Within r2SCAN+D3(BJ), a nanosheet of Ga5InTe6 is found to have a calculated smallest direct gap of 1.774 eV.
Within LAK, AgP2 [P21/c] (+4.5% shear strain between [001] and [010]) is found to have a calculated smallest direct gap of 1.070 eV.
Within HSE06@PBE, beta-Al2Ca3N4 (+1% uniaxial strain along [001]) is found to have a calculated smallest direct gap of 4.040 eV.
Al3Sc4N7 [C2/m] was studied in GGA-PBEsol, where its calculated smallest direct gap equals 1.180 eV.
Within HSE06@PBE, hexagonal LiO (+0.8% uniaxial strain along [11-20]) is found to have a calculated smallest direct gap of 4.233 eV. When unstrained LiO (P63/mmc) is measured, the optical gap is 3.0 eV (powder, 295 K, UV/Vis diffuse reflectance).
rock-salt CsCl [Fm-3m] (+1% biaxial strain in the (001) plane) was studied in PBEsol+SOC, where its calculated smallest direct gap equals 4.839 eV. When unstrained CsCl (Pm-3m) is measured, the band gap is 8.3 eV.
Within HSE06@PBE, In2S2Te [I41md] is found to have a calculated smallest direct gap of 2.406 eV.
cubic BiLi3 (-0.75% uniaxial strain along [111]) was studied in GW (G0W0 from PBE), where its calculated smallest direct gap equals 1.893 eV.
ordered In0.75Ga0.25Sb0.25P0.75 [R3m] was studied in HSE, where its calculated smallest direct gap equals 0.861 eV.
Within PBE+D3(BJ), H2CdO2 [P3m1] is found to have a calculated smallest direct gap of 1.804 eV.
Within HSE06@PBE, Zn2MgTe3 [P3m1] (-0.8% biaxial strain in the (11-20) plane) is found to have a calculated smallest direct gap of 2.119 eV.
Cs2LiAgCl4 [P4mm] was studied in HSE, where its calculated smallest direct gap equals 4.966 eV.
Zn2CaN2 [P-3m1] was studied in HSE06+D3(BJ), where its calculated smallest direct gap equals 1.738 eV. As measured, it has a band gap of 1.92 eV (trigonal, isostructural to CaMg2N2, ceramic, 300 K, photoluminescence).
Within GGA-PBE, a sheet of InSbSeTe2 is found to have a calculated smallest direct gap of 0.873 eV.
Within HSE06@PBE, sinoite (Si2N2O) (-1% biaxial strain in the (001) plane) is found to have a calculated smallest direct gap of 6.668 eV.
Within r²SCAN, TaLaO4 [P2/c] is found to have a calculated smallest direct gap of 4.641 eV.
Al3P2As [P3m1] was studied in PBEsol+D3(BJ)-ATM, where its calculated smallest direct gap equals 2.396 eV.
SnZrCa2O6 [P4/mmm] (on the lattice of Pb2ZrSnO6) was studied in HSE06@PBE, where its calculated smallest direct gap equals 4.274 eV.
Within r2SCAN+rVV10, AlN [P6_3/mmc] is found to have a calculated smallest direct gap of 3.084 eV. In the lab, AlN (F-43m) shows a smallest direct gap of 5.93 eV (film, spectroscopic ellipsometry).
MoSSe [P-6m2] was studied in HSE, where its calculated smallest direct gap equals 1.249 eV.
Within GW (G0W0 from PBE), ordered Ga0.75Al0.25N [Pm] is found to have a calculated smallest direct gap of 3.413 eV. In experiments on Ga0.75Al0.25N (alloy, P63mc), the band gap is 3.95 eV (film, 106 nm, 300 K, spectroscopic ellipsometry).
GeS [R3m] (+1.5% biaxial strain in the (0001) plane, other dimensions held) was studied in GW (G0W0 from PBE) (remark: doubtful: the step to a band edge, which was taken from another method's bands, may not hold here), where its calculated smallest direct gap equals 0.260 eV. Experimentally, unstrained GeS (Pnma) has a smallest direct gap of 1.59 eV (single crystal, 295 K, photoreflectance).
Within r²SCAN, rocksalt SrSe (at 2 GPa) is found to have a calculated smallest direct gap of 3.160 eV. When SrSe (NaCl type, Fm-3m) at ambient pressure is measured, the smallest direct gap is 4.47 eV (single crystal, 2 K, direct gap at X point).
Within GGA-PBE, GeO2 [Pna2_1] is found to have a calculated smallest direct gap of 3.543 eV. Measurements on GeO2 (rutile, P42/mnm) find an optical gap of 5.35 eV (direct-allowed transition).